Calculated properties

Formula; Symmetry; Case; Functional; Cell volume per atom [A^3/atom]; observed
Cu2O2Pb; C2/c; -; PBE; 15.8; volume = 15.08 Å³/atom (diffraction)
beta-AlLi; Fd-3m; -; PET-OMAD-S (machine-learned potential); 15.8; -
Heusler Ag2LiSn; -; -; PET-MAD-S 1.6 (machine-learned potential); 18.1; volume = 17.90 Å³/atom (293 K, diffraction)
CdSSe2Zn2; P3m1; external pressure of 1 GPa; Stillinger-Weber (force field); 23.1; -
NbW2Mo; C2/m; C2/m order with 67% unlike pairs; PET-OMAD-S (machine-learned potential); 16.0; -
AlCu; Pm-3m; at 2 GPa; EAM (force field); 11.4; AlCu (C2/m) at ambient pressure: volume = 14.03 Å³/atom (diffraction)
InGaPAs; Pmm2; -; MACE-MPA-0 (machine-learned potential); 25.1; -
Ge4Mn3Ru; R3; external pressure of 4 GPa; PBE; 13.6; -
hexagonal CsMgCl3; P63/mmc; -1.5% biaxial strain in the (0001) plane; optB88-vdW; 26.8; -
Sc4AlN5; R-3m; -2.4% uniaxial strain along [0001]; PET-MAD-S 1.6 (machine-learned potential); 10.5; -
LiAlTe2; I-42d; -; CHGNet 0.3.0 (machine-learned potential); 30.0; -
L12 Rh3V; -; uniaxial [001] strain of +0.8%; LDA; 13.0; unstrained Rh3V (Pm-3m): volume = 13.55 Å³/atom (diffraction)
Fe5Ni; Cmmm; -0.75% biaxial strain parallel to (001); PET-OMat-S (machine-learned potential); 11.5; -
Cd5SSe7Zn3; R3m; -; Stillinger-Weber (force field); 25.4; -
Ge2PdPt3Si2; Pm; uniaxial [001] strain of +1.6%; r2SCAN; 15.8; -
Cu2Ru; Fm-3m; -; WC; 15.1; -
FeNi; Fmmm; -; PBEsol; 10.8; FeNi (P4/mmm): volume = 11.49 Å³/atom (diffraction)
rock-salt SY; Fm-3m; -; optB88-vdW; 21.2; volume = 20.65 Å³/atom (diffraction)
AlInSb2; P-4m2; uniaxial [001] strain of +2.4%; PET-MAD-S 1.6+D3(BJ) (machine-learned potential); 31.8; -
L12 MnNi3; Pm-3m; -1% uniaxial strain along [111]; MEAM (force field); 11.2; unstrained MnNi3 (Pm-3m): volume = 11.60 Å³/atom (diffraction)
ZrN; P63/mmc; +0.8% biaxial strain in the (0001) plane; PET-OMAD-S (machine-learned potential); 11.9; unstrained ZrN (Fm-3m): volume = 11.99 Å³/atom (diffraction)
CsNaCl2; R-3m; -; PBE; 32.4; -
ε-NTa; P-62m; -; LDA; 11.0; volume = 11.34 Å³/atom (diffraction)
Hf4N3; I4/mmm; uniaxial [001] strain of -1.5%; PBEsol; 12.9; -